Crystal  Symmetry  Case  Method  Remark  Result  observed
Tl2S  P31m  -  r2SCAN+rVV10  -  shear modulus 11 GPa; Young's modulus 28 GPa  -
HfPtSi  No. 62  (210) slab  RPBE  -  adsorption energy of O by RPBE -1.61 eV  -
Ca₆Zn₂O  No. 14  (104̄) slab  DFT (r2SCAN)  on (10−4), with the saddle 0.05 eV below the gas  barrier to splitting gaseous NH3 in r2SCAN 0.00 eV  -
corundum-type Mg₄Nb₂O₉  -  interstitial Na atom  the study of a defect (r2SCAN, against HSE06's band edges, with one trapped carrier's self-interaction removed)  -  defect's formation energy in mid-gap, under the growth that favours it 0.68 eV; interstitial's formation energy in mid-gap, from its element -0.49 eV  -
LiGeSbSe3  P3m1  -  a fit to the RPA's screening (on r2SCAN's bands)  -  inverse range of the screening 1.20 Å⁻¹  -
WSeS (tungsten sulfoselenide)  No. 164  start: r²SCAN  GW (G0W0 from r2SCAN)  -  computed band gap 1.38 eV  WSeS (P3m1): optical gap = 1.89 eV (film, 1 layer, 4 K, reflectance contrast and photoluminescence)
Mo2Ga  P-3m1  -  DFT (r2SCAN)  -  energy of formation -0.02 eV per atom  -
Sn₃SbSe₆  No. 11  (100) slab  r2SCAN+rVV10  -  surface energy 0.29 J/m²  -
ThFe₄Al₈  No. 139  -  DFT (r2SCAN)  -  net moment 0.00 μB per atom  -
L21 Pd₂HfSn  -  -  DFT (r2SCAN)  -  volume 17.6 Å³ per atom  -
Ba2Si5N8  Pmn21  -  DFT (r2SCAN)  -  volume 12.6 Å³ per atom  -
AlSbO₄ (aluminum antimonate)  No. 65  -  r2SCAN+rVV10  -  volume 10.2 Å³ per atom  -